DFT results

Calculations on neutral H(i) in rocksalt InN (Fm-3m) (32-atom cell) with PBE+D3(BJ) yield a theoretical E_gap (HOMO-LUMO) of 0.000 eV.
Calculations on Be2MnCo (Fm-3m) with PBE yield a D(E) averaged from about 0.4 eV below to about 0.4 eV above E_F of 0.436 states/eV per atom, a spin polarisation near the Fermi level of -31.17 % and a max. atomic spin moment m_s of 2.619 μB.
With PET-OMAD-S (machine-learned potential), we obtain for MgCd2Zn3S3Se3 (P31m) a bulk elastic modulus of 59 GPa.
With r²SCAN, we obtain for Bi(Mo) (site 1 of 2) in Ta2Mo2CN3 (P3m1) (25% Bi) a D(E) averaged from about 0.4 eV below to about 0.4 eV above E_F of 0.352 states/eV per atom.
Calculations on neutral In(Sb) in ordered InAs0.5Sb0.5 (P3m1) (under +1% of biaxial strain in the (0001) plane, 36-atom cell) with HSEsol yield a max. atomic spin moment m_s of 0.000 μB.
With PET-OMat-S (machine-learned potential), we obtain for IrRhZnGe (F-43m) a bulk elastic modulus of 192 GPa.
With PET-OMat-S (machine-learned potential), we obtain for neutral Si(i) in hexagonal diamond Si (36-atom cell, from the pure elements) an E_f of 3.1 eV.
Calculations on Na8IrPtO8 (P4/m) with r²SCAN (remark: doubtful: a missing or small moment may come from starting with too little spin, or none) yield a D(E) averaged from about 0.4 eV below to about 0.4 eV above E_F of 0.733 states/eV per atom.
With PBEsol, we obtain for the (110) surface plane of HfW (Pm-3m) (9.3 Å film) an electron work function of 4.5 eV.
Calculations on the (110) surface plane of B2 CoAl (10.0 Å film) with r²SCAN (remark: doubtful: it includes the strain energy of another functional's geometry) yield a surface energy γ of 2.5 J/m2.
Calculations on Ti2VC3 (Immm) with WC yield a D(E) averaged from about 0.4 eV below to about 0.4 eV above E_F of 0.318 states/eV per atom.
Calculations on a neutral Se-on-Te antisite (6-fold site) in a sheet of Sc2SeTe2 (35-atom cell) with PBEsol (remark: doubtful) yield a valence band maximum below the vacuum level of 5.4 eV.
Calculations on the (11-20) surface plane of delafossite AgAlO2 (R-3m) (8.6 Å film) with HSE06@PBE yield a theoretical band gap of 2.8 eV. In the lab, bulk AgAlO2 (R-3m) shows an optical gap of 3.6 eV (powder, diffuse reflectance).
With HSE06@PBE, we obtain for Be3ZnSTeSe2 (Cm) a theoretical E_g (direct) of 2.542 eV.
Calculations on Ga(Si) in zincblende Si0.5Ge0.5 (6.25% Ga) with PBEsol yield an a-axis lattice constant of 5.565 Å, an average distance from the dopant site to its 4 nearest neighbors of 2.434 Å and a change in average atomic volume of 0.423 %.
Calculations on neutral V(Nb) (3-fold site) in Ta2NbN3 (P3) (36-atom cell, from the pure elements) with SevenNet-0 (machine-learned potential) yield an E_f of 2.0 eV.
Calculations on GeSc2Te4 (I-4m2) with PBEsol (remark: doubtful: the gap is so narrow that the bands may be crossed or inverted) yield a theoretical band gap of 0.0 eV.
Calculations on InGaC3N6 (R3c) with PET-MAD-S 1.6 (machine-learned potential) yield a cell volume per atom of 13 A^3/atom.
With PBEsol, we obtain for ordered InGa0.5Al0.5O3 (R-3) an effective mass of electrons of 0.23 m_0.
With LDA, we obtain for Ba(K) (site 2 of 2) in K2MoO4 (P-1) (1 in 8) a theoretical widest gap in the density of states around E_F of 3.590 eV and a theoretical E_gap (HOMO-LUMO) of 0.000 eV.
With PBE+D3(BJ), we obtain for neutral Se(S) (site 1 of 2) in GeSSe (P3m1) (24-atom cell) a mean radial shift ⟨Δr⟩ of the defect's first neighbours (negative if inward) of 0.024 Å and a max. displacement of host atoms of 0.025 Å.
Calculations on the (010) surface plane of CoFe (Cmmm) (10.0 Å film) with PBEsol yield a D(E) averaged from about 0.2 eV below to about 0.2 eV above E_F of 0.892 states/eV per atom, a spin polarisation near the Fermi level of -66.39 % and a max. atomic spin moment m_s of 2.804 μB.
Calculations on neutral O(i) in Mo3CrN4 (P-3m1) (32-atom cell, from the pure elements) with r2SCAN+rVV10 (remark: doubtful: it includes the strain energy of another functional's geometry) yield an E_f of 1.4 eV.
Calculations on In3GaSb2N2 (Pm) with r²SCAN yield a D(E) averaged from about 0.4 eV below to about 0.4 eV above E_F of 0.141 states/eV per atom.